DFT results

compound  symmetry  case  functional  remark  result  expt.
Zn3MgPo4  P-43m  -  r2SCAN  -  calculated band gap 0.45 eV  -
Ni4La2GeSb3  P-4m2  -  LDA  doubtful  density of states within about 0.2 eV of the Fermi level 0.487 states/eV per atom  -
Pt3Nb  Pm-3m  -1.5% strain applied along the [001] axis  SOGGA  -  volume 15.2 Å³/atom  unstrained Pt3Nb (P21/m): volume 15.35 Å³/atom (diffraction)
TaHfBa2O6  P4/mmm  +2% equibiaxial strain in (110)  PBEsol+SOC  -  density of states within about 0.2 eV of the Fermi level 0.237 states/eV per atom  -
Bi4As3Se  Pm  -  PBEsol  -  lowest optical phonon at the zone centre (negative if imaginary) 32.54 cm⁻¹  -
Ta2Se3  P21/m  -  optB88-vdW  -  density of states within about 0.2 eV of the Fermi level 0.438 states/eV per atom  -
Al3GaN4  Imm2  -  HSE06  -  volume 10.0 Å³/atom  -
PtCu3  Pmm2  -2% uniaxial strain along [010]  PBEsol  -  volume 12.4 Å³/atom  -
MgHg2Zn2S5  C2221  -  LDA  -  calculated band gap 0.83 eV  -
Al2PAs  P-3m1  -  GFN1-xTB (tight binding)  without LO-TO splitting  highest zone-center phonon 280 cm-1  -
NiPt4Fe5  P4/mmm  -  WC  doubtful: it includes the strain energy of another functional's geometry  formation energy -0.18 eV/atom  -
Ge4Si5C3  P3m1  ε_biax = +1.6% in the (0001) plane, all other strains zero  r2SCAN  -  density of states within about 0.4 eV of the Fermi level 0.090 states/eV per atom; energy relative to the unstrained cell 6.059 meV/atom; mean in-plane stress, positive in tension 3.754 GPa  -
CoIr2Mo  Ama2  +3% strain applied along the [100] axis  r2SCAN  -  longest distance from Mo to its first shell of neighbours 2.740 Å; mean transverse strain -0.662 %  -
ZrSi5CGe5  P3m1  -  r2SCAN  -  formation energy 0.30 eV/atom  -
MoCdF6  R-3  -0.8% equibiaxial strain in (0001)  HSE06  doubtful: it relaxed to a cell whose proportions differ from the given one's by over 8%  magnetic moment 0.25 μB/atom  -
CuLa2P2O  C2/m  -  r2SCAN  -  formation energy -1.97 eV/atom  -